Calculated properties

We ran CHGNet 0.3.0+D3(BJ) (machine-learned potential) on rhombohedral AlCl3 (aluminum trichloride) (space group R-3) (at 3 gigapascals) and found that its lowest zone-centre optic mode frequency (negative when imaginary) is 120.4 cm⁻¹.
When triclinic F6GeMn (space group P-1) is calculated with PBEsol+DMFT, the largest persistent d-electron local moment in the paramagnet is 4.913 μ_B and the maximum instantaneous local moment of a d shell is 4.922 μ_B.
We ran LDA on half-Heusler TiCoAs (space group F-43m) (remark: without LO-TO splitting) and found that its top zone-centre optical mode is 301 cm⁻¹.
When cubic AuCaLiZr (space group F-43m) is calculated with r2SCAN, the mean atomic volume is 21.3 A^3/atom.
We ran LDA on monoclinic Ag2Al (space group P21/m) and found that its N(E) within ~0.2 eV of EF is 0.246 states/eV per atom.
When tetragonal Hf3Si2 (space group P4/mbm) ((110) plane strained biaxially by -3%) is calculated with OFR2, the mean atomic volume is 17.0 A^3/atom.
We ran HSE06 on rhombohedral NbRu3 (space group R-3m) and found that its calculated electronic band gap is 0.00 eV. As measured, NbRu3 (phase not stated) has a band gap of 0 eV (a metal, no gap).
We ran r2SCAN on baddeleyite-type titania and found that its mean atomic volume is 9.7 A^3/atom. In the lab, it shows a volume of 8.68 Å³/atom (diffraction).
We ran r2SCAN on tetragonal AgAlTe2 (silver aluminium telluride) (space group I-42d) ((110) plane strained biaxially by +1.6%) and found that its a-axis lattice constant is 6.383 Å, its unit-cell edge length c is 12.29 Å, its volumetric mass density is 5.176 g/cm^3, its average distance from each atom to its closest neighbor is 2.684 Å, its shortest center-to-vertex distance in the Al coordination polyhedron is 2.643 Å and its longest Al bond length in the first coordination shell is 2.655 Å. Measurements on unstrained AgAlTe2 (chalcopyrite, I-42d) find a = 6.3 Å (300 K).
We ran LDA on AgAlGeSe2S2 (space group C2) and found that its hole effective mass (harmonic mean over directions) is 0.336 mₑ and its energy relative to the composition-weighted average of AgAlGeSe4 and AgAlGeS4 in their I-4 forms is 3.598 meV per atom.
When tetragonal LaLiMgPd2 (space group I-4m2) is calculated with PBEsol, the formation energy per atom is -0.58 eV/atom.
When zircon-type scandium orthovanadate (at 4 gigapascals) is calculated with r2SCAN, the mean atomic volume is 11.5 A^3/atom. Experiment gives ScVO4 (I41/amd) at ambient pressure a volume of 11.72 Å³/atom (diffraction).